DFT results

Crystal & Symmetry & Case & Theory & Result & observed \\
\hline
cubic strontium chloride & - & biaxially strained by +1% in the (110) plane, cell otherwise fixed & PET-MAD-S 1.6 (machine-learned potential) & energy relative to the unstrained structure 1.535 meV atom⁻¹; mean in-plane normal stress in the tension-positive convention 0.833 GPa & - \\
cesium hexachlorogermanate & No. 225 & - & DFT-PBEsol & mean atomic volume 29.5 A^3/atom & volume 29.56 Å³/atom (diffraction) \\
YSeH & No. 187 & +1.6% [11$\bar{2}$0] uniaxial strain & optB86b-vdW & calculated E$_{g}$ (direct) 1.839 eV & - \\
WVCS & No. 160 & - & DFT-PBE & electronic density of states near the Fermi level (within about 0.2 eV) 0.756 states/eV per atom; Fermi-surface average of v$_{F}$ 3.505 10⁵ m/s & - \\
GaAlN2 & P4/mmm & -3% uniaxial strain along [001], other dimensions held & DFT-PBEsol & lowest zone-centre optic mode frequency (negative when imaginary) 224.2 cm⁻¹ & - \\
zinc blende ZnS & - & ε$_{biax}$ = +2% in the (001) plane & GW (G0W0@PBE) & calculated energy gap 3.21 eV & unstrained ZnS (zinc blende, F-43m): band gap 3.68 eV (direct, bulk) \\
3C-silicon carbide & - & +4.5% [111] uniaxial strain & DFT (LDA) & calculated energy gap 1.13 eV & unstrained SiC (F-43m): band gap 2.3 eV \\
Y$_{3}$LiNa$_{2}$S$_{6}$ & No. 12 & - & DFT (LDA) & hole effective mass (harmonic mean over directions) 0.640 mₑ; Hill-averaged shear modulus G$_{H}$ 34.66 GPa; Hill Young's modulus E$_{H}$ 85.77 GPa; frequency of the highest optical mode at Γ in the computed cell 285.2 cm⁻¹; NaYS$_{2}$–LiYS$_{2}$ mixing energy (R$\bar{3}$m endmembers as reference) 8.712 meV atom⁻¹; VRH Poisson's ratio 0.237 & - \\